First-principles data

Crystal, Symmetry, System, measured, Method, Remark, Result
tetragonal cesium tetrachlorozincate, "I4/mmm, No. 139", -, "Cs2ZnCl4 (Pnma): refractive index = 1.589 (at 589 nm, least principal value)", GGA-PBEsol, -, minimum optical phonon frequency ω_min at the Γ point (imaginary modes negative) 21.33 cm-1; average high-frequency dielectric constant 3.113; mean long-wavelength refractive index 1.764; ne − no -0.053
rhombohedral magnesium zinc sulfide (MgZn2S3), "R3m, No. 160", -, -, r2SCAN meta-GGA, -, V/N 20.5 Å^3/atom
TiMo3S2Se6, P3m1, -3% biaxial strain in the (0001) plane, -, DFT-LDA, -, density of states N(E) averaged over approximately EF ± 0.4 eV 0.196 states/eV per atom
β-silicon nitride, "P6_3/m, No. 176", +1% (0001) biaxial strain, "unstrained Si3N4 (cubic spinel, Fd-3m): band gap = 4.8 eV (powder, soft X-ray absorption and emission spectroscopy)", HSE06 hybrid DFT, -, computed minimum direct band gap 6.088 eV
rhombohedral ordered CsI2.5Cl0.5, "R-3m, No. 166", -, -, r2SCAN meta-GGA, -, formation enthalpy -1.08 eV atom⁻¹
ZrWN, Imma, -, -, r2SCAN+SOC, -, formation enthalpy -0.71 eV atom⁻¹
trigonal ordered AlP0.5Sb0.5, "P3m1, No. 156", -1.5% [11-20] uniaxial strain, -, TM, -, V/N 24.1 Å^3/atom
W2Ta2Si7Ge, I4mm, -, -, PET-MAD-S 1.6 (machine-learned potential), -, Hill shear modulus 153.3 GPa; Young's modulus E in the Hill approximation 356.6 GPa; elastic stiffness coefficient c11 378.7 GPa; elastic stiffness coefficient c12 40.73 GPa; elastic stiffness coefficient c13 81.12 GPa; elastic stiffness coefficient c33 432.2 GPa
Zn2STe, P3m1, -2.4% biaxial strain in the (11-20) plane, unstrained ZnS0.5Te0.5 (alloy): band gap = 2.36 eV, HSE06 hybrid DFT, -, computed band-gap energy 1.16 eV
Mg2Cd2ZnTe5, Imm2, -, -, M06-SX, -, computed minimum direct band gap 2.314 eV
tetragonal intermetallic CrMoPt8, "P4/m, No. 83", -, -, PET-OMat-S (machine-learned potential), -, elastic stiffness coefficient c44 123.0 GPa; Hill-averaged Poisson ratio 0.319; polycrystalline P-wave velocity 4.320 km s⁻¹; transverse elastic wave velocity in the polycrystal 2.228 km s⁻¹; Debye temperature from elastic constants 299.8 K
monoclinic HfK2Cl2I4, "C2/m, No. 12", +2.4% [001] uniaxial strain, -, r2SCAN meta-GGA, -, V/N 38.1 Å^3/atom
orthorhombic hafnium germanate, "Cmmm, No. 65", +3% (001) biaxial strain, -, GW (G0W0@r2SCAN), -, computed band-gap energy 3.56 eV
Y6Si3Te2S, C2/m, -, -, r2SCAN meta-GGA, -, V/N 25.8 Å^3/atom
tetragonal calcium lanthanum aluminum oxide (Ca2LaAlO), "P4/mmm, No. 123", -, -, HSE06 hybrid DFT, -, computed band-gap energy 0.00 eV
monoclinic strontium pyroniobate, "C2/m, No. 12", -, -, r2SCAN meta-GGA, doubtful, electron effective mass 2.19 m0